Q: What does r2SCANh give for monoclinic magnesium wolframate (MgWO$_{4}$) (space group C2, monoclinic)?
A: The computed band gap E$_{g}$ is 4.20 eV.
When MgWO4 (wolframite, monoclinic, P2/c) is measured, the band gap is 4.06 eV.

Q: What does HSE06 hybrid DFT give for monoclinic Ba$_{4}$Ca$_{2}$NdAgHf$_{8}$O$_{24}$ (space group Pm, monoclinic) (remark: 4f levels left out)?
A: The computed band gap E$_{g}$ is 5.47 eV.

Q: What does HSE06 hybrid DFT give for orthorhombic Cs$_{3}$InSb$_{2}$ (space group Ibam, orthorhombic)?
A: The computed band gap E$_{g}$ is 1.25 eV.

Task: estimate the DD-r2SCANH with spin-orbit coupling result for monoclinic CsRbMgGeTe$_{4}$ (space group C2, monoclinic).
Answer: computed band gap E$_{g}$ 2.36 eV

Task: estimate the DD-r2SCANH with spin-orbit coupling result for gamma-YPS.
Answer: computed band gap E$_{g}$ 8.45 eV

Task: estimate the HSE06 hybrid DFT result for orthorhombic InGa$_{18}$AlN$_{20}$ (space group Pmm2, orthorhombic).
Answer: computed band gap E$_{g}$ 2.56 eV

Q: What does HSE06 hybrid DFT give for trigonal Li$_{2}$Zn$_{2}$InGaP$_{4}$ (space group P3m1, trigonal)?
A: The computed band gap E$_{g}$ is 1.34 eV.

Q: What does HSE06 hybrid DFT give for W7Te12S14 (space group P3)?
A: The computed band gap E$_{g}$ is 1.13 eV.

Q: What does HSE06 with spin-orbit coupling give for hexagonal boron bismuthide (BBi) (space group P6$_{3}$mc, hexagonal)?
A: The computed band gap E$_{g}$ is 0.38 eV.

Q: What does r2SCAN meta-GGA give for tetragonal ZnSi$_{4}$C$_{3}$N$_{2}$ (space group I$\bar{4}$m2, tetragonal)?
A: The computed band gap E$_{g}$ is 2.11 eV.

Task: estimate the r2SCAN+rVV10 result for Dy3NiAl3Si2 (space group P-62m) (remark: 4f levels left out).
Answer: computed band gap E$_{g}$ 0.00 eV

Q: What does r2SCAN meta-GGA give for rhombohedral ScHfTe$_{3}$ (space group R$\bar{3}$, rhombohedral)?
A: The computed band gap E$_{g}$ is 0.00 eV.

Q: What does HSE06 hybrid DFT give for tetragonal As$_{2}$TeO$_{8}$ (space group P4$_{1}$, tetragonal)?
A: The computed band gap E$_{g}$ is 3.48 eV.

Q: What does G0W0 with spin-orbit coupling give for hexagonal stannic pyrophosphate (SnP$_{2}$O$_{7}$) (space group P6$_{3}$/m, hexagonal)?
A: The computed band gap E$_{g}$ is 8.01 eV.

Q: What does PBE0 give for tetragonal Cs$_{2}$ErAlO$_{4}$ (space group I$\bar{4}$, tetragonal) (remark: 4f levels left out)?
A: The computed band gap E$_{g}$ is 5.75 eV.

Task: estimate the r2SCAN meta-GGA result for tetragonal TiW$_{3}$Cu (space group P4/nmm, tetragonal).
Answer: computed band gap E$_{g}$ 0.00 eV

Q: What does DD-RSH-CAM with spin-orbit coupling give for monoclinic Sc$_{10}$TaNb$_{9}$O$_{40}$ (space group C2, monoclinic)?
A: The computed band gap E$_{g}$ is 5.14 eV.

Q: What does HSE06 hybrid DFT give for trigonal Mg$_{12}$SeS$_{22}$ (space group P3, trigonal)?
A: The computed band gap E$_{g}$ is 3.47 eV.

Q: What does r2SCANh give for alpha-germanium(II) telluride?
A: The computed band gap E$_{g}$ is 0.84 eV.
When GeTe (R3m) is measured, the optical gap is 0.5 eV.

Task: estimate the r2SCANh result for orthorhombic KHI$_{2}$ (space group Pmn2$_{1}$, orthorhombic).
Answer: computed band gap E$_{g}$ 5.07 eV

Task: estimate the r2SCAN+rVV10 result for trigonal KCu$_{3}$Se$_{2}$ (space group P$\bar{3}$m1, trigonal).
Answer: computed band gap E$_{g}$ 1.17 eV

Task: estimate the HSE06 hybrid DFT result for rhombohedral Tl$_{3}$LaIn$_{6}$Sn$_{6}$Te$_{18}$ (space group R32, rhombohedral).
Answer: computed band gap E$_{g}$ 0.71 eV

Task: estimate the HSE06 hybrid DFT result for tetragonal HfSnGeO$_{6}$ (space group P4$_{2}$nm, tetragonal).
Answer: computed band gap E$_{g}$ 4.24 eV

Q: What does DD-r2SCANH with spin-orbit coupling give for monoclinic Cs$_{2}$SrGeO$_{4}$ (space group P2$_{1}$/m, monoclinic)?
A: The computed band gap E$_{g}$ is 6.78 eV.